rhombohedral Ga$_3$AlO$_6$ (R3) by HSE06 hybrid DFT -> computed widest gap in the density of states around E$_F$ 5.276 eV, computed gap between the highest occupied and lowest unoccupied levels 5.276 eV; vs experimental value: Al0.5Ga1.5O3 (alloy, monoclinic beta, C2/m): band gap 5.15 eV (film, XPS energy loss onset)
monoclinic Zr$_8$SiCN$_6$ (C2/m) by AM05 -> V/N 12.8 A^3/atom
orthorhombic ScIn$_2$GaN$_4$ (Cmmm) by DFT (PBE) -> V/N 12.0 A^3/atom
rhombohedral Li$_4$SrP$_2$ (R-3m), (10-10) face, 6.1 Å slab by DFT (PBE) -> conduction band minimum below the vacuum level 2.86 eV
monoclinic Hf$_2$ZrS$_6$ (C2/m) by PBE0@PBE -> computed smallest direct gap 2.581 eV
magnesium titanate, neutral titanium antisite on the magnesium site in a sheet, simulation box of 30 atoms by DFT-LDA -> total spin moment m$_s$ of the cell 2 μB, largest atomic spin magnetic moment 0.816 μB
orthorhombic HZO (Pmmn), (0 1 0) face, 7.1 Å slab by DFT (PBEsol) -> computed energy gap 3.48 eV
trigonal Be$_2$YNbSi$_2$ (P-3m1), neutral beryllium antisite on the silicon site, +2% biaxial strain in the (0001) plane of the ordered structure, 24-atom supercell, referenced to the pure elements by DFT (PBE) (remark: doubtful: it includes the strain energy of another functional's geometry) -> formation energy 1.11 eV
rhombohedral Sb$_2$SeTe$_2$ (R3m), isolated sheet, 3L by PBEsol+D3(BJ) -> cleavage energy 0.83 J/m^2
orthorhombic Al$_3$P$_2$As (Imm2), (1 0 0) face, 7.8 Å slab by DFT-LDA -> conduction band minimum below the vacuum level 4.59 eV
Bi2FeAlO6 (R3), neutral Fe vacancy, 40-atom cell by DFT (PBEsol) (remark: not the ground state) -> mean radial displacement of the defect's first coordination shell (positive outward) 0.134 Å, largest displacement of a host atom 0.315 Å
CaZn3F8 (Pm-3m) by DFT-LDA (remark: doubtful: it includes the strain energy of another functional's geometry) -> mixing energy relative to CaF$_2$ and ZnF$_2$ in the Fm-3m structure 31.38 meV atom⁻¹
In3Ga2P2As3 (R3m), Si substituting for As (site 3 of 3), 16.7% Si by DFT (PBEsol) -> computed gap between the highest occupied and lowest unoccupied levels 0.000 eV
rhombohedral Mg$_2$Hg$_2$S$_3$Se (R3m), (11-20) face, 4.2 Å slab by r2SCAN meta-GGA -> conduction band minimum below the vacuum level 3.43 eV
orthorhombic CuAuTe (Cmcm), (0 1 0) face, 4.4 Å slab by DFT-LDA -> work function φ 4.07 eV
CdI2-type vanadium ditelluride, isolated sheet, 4L by DFT-LDA -> density of states within about 0.2 eV of the Fermi energy 0.803 states/eV per atom, degree of spin polarisation around E$_F$ -0.78 %, largest atomic spin magnetic moment 0.607 μB
trigonal MgZnO$_2$ (P3m1), neutral vacancy on the oxygen sublattice (next to 4 Mg), 32-atom simulation cell, with respect to the elemental phases by LAK (remark: doubtful: it includes the strain energy of another functional's geometry) -> formation energy 6.81 eV
monoclinic Li$_4$Cd$_2$SnGeS$_8$ (Pm) by DFT (PBE) -> V/N 22.9 A^3/atom
rhombohedral gallium(III) sulfide (R-3), (11-20) face, 6.2 Å slab by PET-OMat-S (machine-learned potential) (remark: doubtful: the cells may differ in a second way, such as a distortion that only some of them made, so their differences needn't come from the stated change) -> surface energy σ -0.09 J/m^2
monoclinic YScAl$_4$N$_6$ (Cm) by PET-MAD-S 1.6 (machine-learned potential) -> V/N 10.0 A^3/atom
In2Ga2P3Sb (Pm) by DFT (PBEsol) -> computed energy gap 0.00 eV
trigonal GaAlAs$_2$ (P3m1) by r2SCAN meta-GGA -> V/N 22.8 A^3/atom
monoclinic CrAlB$_3$ (Cm), (0 1 0) face, 8.8 Å slab by PET-OMat-S (machine-learned potential) -> surface energy σ 2.34 J/m^2
rock-salt ScS (Fm-3m), (110) surface, 10.9 Å film by PET-OMat-S (machine-learned potential) -> surface energy σ 0.93 J/m^2